crystal; symmetry; case; theory; result; experimental value
Ga2TeSe; -; atomically thin sheet; PBE; "lattice constant a 3.980 angstrom; mean nearest-neighbor separation 2.537 angstrom; thickness between the outermost atoms 4.912 angstrom; shortest bond length from Se to its first coordination sphere 2.549 angstrom; maximum first-shell Se–neighbour separation r_max 2.549 angstrom"; -
InGaPAs; R3m, no. 160; (0001) plane strained biaxially by -1%; PBEsol; "lattice constant a 4.029 angstrom; cell parameter along the c axis 20.23 angstrom; ρ 5.087 g/cm3; mean nearest-neighbor separation 2.461 angstrom; shortest bond length from In to its first coordination sphere 2.541 angstrom; maximum first-shell In–neighbour separation r_max 2.554 angstrom"; -
ZrTiO4; Cmmm, no. 65; (001) plane strained biaxially by +1%; PBEsol; "lattice constant a 6.700 angstrom; b lattice parameter 6.768 angstrom; cell parameter along the c axis 3.084 angstrom; ρ 4.823 g/cm3; mean nearest-neighbor separation 1.997 angstrom; shortest bond length from Ti to its first coordination sphere 1.976 angstrom"; unstrained ZrTiO4 (orthorhombic, Pbcn): density 5.15 g/cm³ (theoretical density from unit cell)
LuYAl2O6; R32, no. 155; at 1.5 GPa; r2SCAN; "lattice constant a 5.233 angstrom; cell parameter along the c axis 12.55 angstrom; ρ 6.928 g/cm3; mean nearest-neighbor separation 1.947 angstrom; shortest bond length from Al to its first coordination sphere 1.877 angstrom; maximum first-shell Al–neighbour separation r_max 1.884 angstrom"; -
TiReS2Te2; P-6m2, no. 187; at 1 GPa; r2SCAN+rVV10; "lattice constant a 3.434 angstrom; cell parameter along the c axis 12.87 angstrom; ρ 6.991 g/cm3; mean nearest-neighbor separation 2.577 angstrom"; -
Pr2Co12P7; P-6, no. 174; -; PBE; "lattice constant a 9.099 angstrom; cell parameter along the c axis 3.638 angstrom"; -
RhCo; P-3m1, no. 164; -; PBE; "lattice constant a 2.653 angstrom; cell parameter along the c axis 8.388 angstrom; ρ 10.51 g/cm3; mean nearest-neighbor separation 2.522 angstrom; shortest bond length from Rh to its first coordination sphere 2.587 angstrom; maximum first-shell Rh–neighbour separation r_max 2.761 angstrom"; -
β-SbO2; C2/c; -; PBEsol; "lattice constant a 12.04 angstrom; b lattice parameter 4.855 angstrom; cell parameter along the c axis 5.392 angstrom; ρ 6.699 g/cm3; mean nearest-neighbor separation 2.000 angstrom; ∠(a, c) of the conventional cell 104.7 °"; "a = 12.061, b = 4.836, c = 5.383 Å (single crystal, single-crystal X-ray diffraction, on the paper's own axes); SbO2 (phase not stated): density 6.641 g/cm³ (powder, specific gravity, heated at 740-830 C for 21 h)"
Mo2RuCo; P3m1; -; r2SCAN; "lattice constant a 2.727 angstrom; cell parameter along the c axis 8.776 angstrom; ρ 10.34 g/cm3; mean nearest-neighbor separation 2.615 angstrom"; -
Hf3ZrN4; C2/m, no. 12; uniaxial strain ε = -3% along [010]; r2SCAN; "lattice constant a 10.75 angstrom; b lattice parameter 3.105 angstrom; cell parameter along the c axis 5.597 angstrom; ρ 12.34 g/cm3; mean nearest-neighbor separation 2.235 angstrom; shortest bond length from N to its first coordination sphere 2.214 angstrom"; -
In4Cl3Br; P4/mmm; -; PBEsol; "lattice constant a 3.774 angstrom; cell parameter along the c axis 15.02 angstrom; ρ 5.012 g/cm3; mean nearest-neighbor separation 3.250 angstrom; shortest bond length from In to its first coordination sphere 3.236 angstrom; maximum first-shell In–neighbour separation r_max 4.001 angstrom"; -
ZnSnF6; Pm, no. 6; (100) plane strained biaxially by +2%; PBE+D3(BJ); "lattice constant a 4.175 angstrom; b lattice parameter 5.778 angstrom; cell parameter along the c axis 5.036 angstrom; ρ 4.518 g/cm3; mean nearest-neighbor separation 1.953 angstrom; shortest bond length from Sn to its first coordination sphere 1.974 angstrom"; -
Sr3MnRuO6; R-3c, no. 167; -; PBE+U; "lattice constant a 9.745 angstrom; cell parameter along the c axis 11.30 angstrom"; -
NiV2P2O10; P2_1/c, no. 14; -; PBE+U; "lattice constant a 6.428 angstrom; b lattice parameter 7.410 angstrom; cell parameter along the c axis 7.376 angstrom; ∠(a, c) of the conventional cell 90.10 °"; a = 7.269, b = 7.237, c = 7.445 Å (single crystal, single-crystal X-ray diffraction, on the paper's own axes)
Bi2RuFeO6; R3, no. 146; (0001) plane strained biaxially by +0.5%; PBEsol; "lattice constant a 5.646 angstrom; cell parameter along the c axis 13.17 angstrom; ρ 9.191 g/cm3; mean nearest-neighbor separation 2.074 angstrom; shortest bond length from Fe to its first coordination sphere 1.979 angstrom; maximum first-shell Fe–neighbour separation r_max 2.104 angstrom"; -
LiBC; P6_3/mmc, no. 194; -; PBE; "lattice constant a 2.749 angstrom; cell parameter along the c axis 7.023 angstrom; ρ 2.151 g/cm3; mean nearest-neighbor separation 1.847 angstrom"; a = 2.75, c = 7.054 Å (Rietveld refinement of powder diffraction)
MgCd2ZnO4; Pm, no. 6; (100) plane strained biaxially by +0.8%; PBEsol; "lattice constant a 5.194 angstrom; b lattice parameter 3.435 angstrom; cell parameter along the c axis 6.178 angstrom; ρ 5.702 g/cm3; mean nearest-neighbor separation 2.027 angstrom; shortest bond length from Cd to its first coordination sphere 2.187 angstrom"; -
Co2PBr; P-6m2, no. 187; (0001) plane strained biaxially by -1.5%; PBE; "lattice constant a 3.211 angstrom; cell parameter along the c axis 6.365 angstrom; ρ 6.685 g/cm3; mean nearest-neighbor separation 2.339 angstrom; shortest bond length from Br to its first coordination sphere 2.700 angstrom; maximum first-shell Br–neighbour separation r_max 2.700 angstrom"; -
Ta2Nb2Mo2C3; C2/m, no. 12; (001) plane strained biaxially by +1.5%; PBEsol; "lattice constant a 11.23 angstrom; b lattice parameter 3.128 angstrom; cell parameter along the c axis 7.098 angstrom; ρ 10.61 g/cm3; mean nearest-neighbor separation 2.139 angstrom; shortest bond length from Mo to its first coordination sphere 2.131 angstrom"; -
TiWO5; I4mm; at 9 GPa; PBE; "lattice constant a 5.127 angstrom; cell parameter along the c axis 8.793 angstrom; ρ 4.478 g/cm3; mean nearest-neighbor separation 1.825 angstrom; shortest bond length from Ti to its first coordination sphere 1.821 angstrom; maximum first-shell Ti–neighbour separation r_max 1.865 angstrom"; -
TaNbSe5; I4mm, no. 107; at 4 GPa; PBEsol; "lattice constant a 6.808 angstrom; cell parameter along the c axis 10.48 angstrom; ρ 4.571 g/cm3; mean nearest-neighbor separation 2.375 angstrom; shortest bond length from Nb to its first coordination sphere 2.312 angstrom; maximum first-shell Nb–neighbour separation r_max 2.430 angstrom"; -
PbGeCO; P3m1, no. 156; -; PBE+D3(BJ); "lattice constant a 3.319 angstrom; cell parameter along the c axis 6.736 angstrom; ρ 7.954 g/cm3; mean nearest-neighbor separation 2.060 angstrom"; -
PtCuAl3; P3m1, no. 156; -; PBE; "lattice constant a 4.240 angstrom; cell parameter along the c axis 5.071 angstrom; ρ 7.143 g/cm3; mean nearest-neighbor separation 2.493 angstrom; shortest bond length from Al to its first coordination sphere 2.457 angstrom; maximum first-shell Al–neighbour separation r_max 3.091 angstrom"; -
NiAg3; P4/mmm, no. 123; -; PBEsol; "lattice constant a 2.817 angstrom; cell parameter along the c axis 7.563 angstrom; ρ 10.58 g/cm3; mean nearest-neighbor separation 2.677 angstrom; shortest bond length from Ni to its first coordination sphere 2.631 angstrom; maximum first-shell Ni–neighbour separation r_max 2.817 angstrom"; -